Computed values

Formula; Space group; System; Theory; Remark; CBM depth below vacuum [eV]; measured
Zn4S3Se; P3m1; (11-20) surface, 3.8 Å film; HSE06@PBE; -; 2.8; -
GeCrTe3; -; two-dimensional (2D) nanosheet; HSE06; doubtful: the step to a band edge, which was taken from another method's bands, may not hold here; 4.4; -
AlBN2; -; (11-20) film, about 8 Å thick ({110} on the underlying cubic axes); PBEsol0; -; 1.8; -
AlGaMgO4 (11-20) surface; R3m, No. 160; film thickness 4.7 Å; PBEsol; -; 3.7; -
β-indium(II) selenide; -; two-dimensional (2D) nanosheet, 1L; PBE+D3(BJ); -; 4.3; InSe (layered, R3m): electron affinity = 4.45 eV (few layers)
diantimony trisulfide (Sb2S3); R-3m, No. 166; two-dimensional (2D) nanosheet, 3-layer; HSEsol; -; 5.1; -
thenardite (Na2SO4); Fddd; (010) surface, 12.2 Å film; HSE03; -; 1.7; -
alpha-mercury(I) molybdate; C2/c, No. 15; two-dimensional (2D) nanosheet, 2-layer; rev-vdW-DF2; -; 5.1; -
Hg2ZnSTe2 (010) surface; Imm2, No. 44; film thickness 6.6 Å; PBE+D3; -; 4.0; -
Sn5SeTe4; R-3m; (11-20) surface, 8.8 Å film; PBEsol; -; 4.1; -
Si2Ge2H; -; two-dimensional (2D) nanosheet; PBEsol; -; 3.9; -
MgCdTe2 (110) surface; I-42d, No. 122; film thickness 9.1 Å; optB88-vdW; -; 3.6; -
BaTlSiH; P3m1; (11-20) surface, 9.0 Å film; LDA; -; 3.5; -
cassiterite (tin(IV) oxide); -; (100) face, film thickness 9.5 Å; r²SCAN; -; 6.4; SnO2 (P42/mnm): electron affinity = 4.8 eV
Ge2Sc2Se5; P-3m1; sheet, 2 layers; rev-vdW-DF2; -; 5.1; -
CoSBr; Pmmn; sheet, 2 layers; r²SCAN; -; 6.0; -